Calculated properties

Ga2In2AsSb3 (R-3m), under uniaxial strain of -1.5% in the [0001] direction by DFT-PBEsol => cell volume per atom 24 Å^3/atom
C5H9NO6S (P-1), +1.5% uniaxial strain along [001] by HSE06+D3 => cell volume per atom 10 Å^3/atom; vs lab value: unstrained C5H9NO6S (P-1): volume 10.08 Å³/atom (295 K, diffraction)
AgLa5Se8 (I-4) by DFT-r2SCAN => cell volume per atom 27 Å^3/atom
SnTe (Pnma), -0.5% uniaxial strain along [010] by r2SCAN+rVV10 => cell volume per atom 32 Å^3/atom; vs lab value: unstrained SnTe (Fm-3m): volume 31.55 Å³/atom (diffraction)
AgAu6Nb (C2/m), under uniaxial strain of -2.4% in the [001] direction by PET-MAD-S 1.6 (machine-learned potential) => cell volume per atom 18 Å^3/atom
In4Pt4Co4Zr3Hf (P-43m) by DFT-r2SCAN => cell volume per atom 17 Å^3/atom
AuSrAs (P-6m2), under biaxial strain of +2.4% in the (0001) plane by DFT-r2SCAN => cell volume per atom 26 Å^3/atom
Al2In5As3Sb4 (R3m) by DFT-r2SCAN => cell volume per atom 31 Å^3/atom